r2SCAN meta-GGA run on B2 cesium chloride finished: theoretical minimum direct band gap = 5.872 eV [experiment: band gap = 8.4 eV (approximate, exciton absorption not clearly separated, optical absorption)]
DFT (PBEsol) run on B3As2Sb (P3m1) finished: second-order elastic constant C13 = 40.01 GPa, second-order elastic constant C33 = 305.3 GPa, second-order elastic constant C44 = 98.96 GPa, isotropic Poisson ratio (VRH) = 0.163, Vickers hardness (empirical model) = 16.44 GPa, polycrystalline longitudinal sound velocity = 6.939 km/s
DFT (PBEsol) run on β-tin finished: V/N = 27 Å^3/atom [experiment: volume = 27.05 Å³/atom (diffraction)]
PBEsol+D3(BJ) run on hcp cadmium, at 4 GPa (remark: doubtful: the cell's symmetry or starting geometry may have kept it from a lower structure) finished: electronic density of states near the Fermi level (within about 0.2 eV) = 0.250 states/eV per atom, mean Fermi velocity ⟨vF⟩ = 11.81 10⁵ m/s
PET-OMat-S (machine-learned potential) run on wurtzite CdS (P63mc), +0.5% biaxial strain in the (0001) plane finished: V/N = 26 Å^3/atom [experiment: unstrained CdS (P63mc): volume = 25.12 Å³/atom (diffraction)]
DFT (PBEsol) run on GaAl2Sb2As (I-4m2, no. 119) finished: wavenumber of the lowest-lying optical phonon at the Brillouin zone centre (negative if imaginary) = 54.76 cm-1, isotropic average of the lattice thermal conductivity tensor at room temperature = 20.80 W/mK, phonon thermal conductivity perpendicular to the c-axis at room temperature = 23.93 W/mK, isotopically pure lattice thermal conductivity κ_pure at room temperature, averaged over x, y and z = 21.13 W/mK
r2SCAN meta-GGA run on hcp strontium (P63/mmc, no. 194) finished: wavenumber of the lowest-lying optical phonon at the Brillouin zone centre (negative if imaginary) = 40.74 cm-1, phonon contribution to the basal-plane electrical resistivity at room temperature = 12.35 μΩ-cm, c-axis ρe-ph at room temperature = 10.31 μΩ-cm, total EPC strength λ = 0.081, mean free path of electrons at room temperature = 28.05 nm [experiment: Sr (Fm-3m): resistivity = 13 μΩ cm; Sr (fcc, Fm-3m): resistivity = 13.5 μΩ cm (300 K)]
DFT (PBEsol) run on Bi2O2Se (bismuth oxyselenide) (I4/mmm, no. 139), +2.25% biaxial strain in the (001) plane finished: cell parameter a = 3.961 Å, c-axis length = 11.94 Å, theoretical density = 9.372 g/cm³, mean distance to the closest neighbouring atom = 2.527 Å, shortest bond length from Bi to its first coordination sphere = 2.332 Å, longest Bi bond length in the first coordination shell = 2.332 Å [experiment: unstrained Bi2O2Se (tetragonal layered, I4/mmm): a = 3.88, c = 12.16 Å]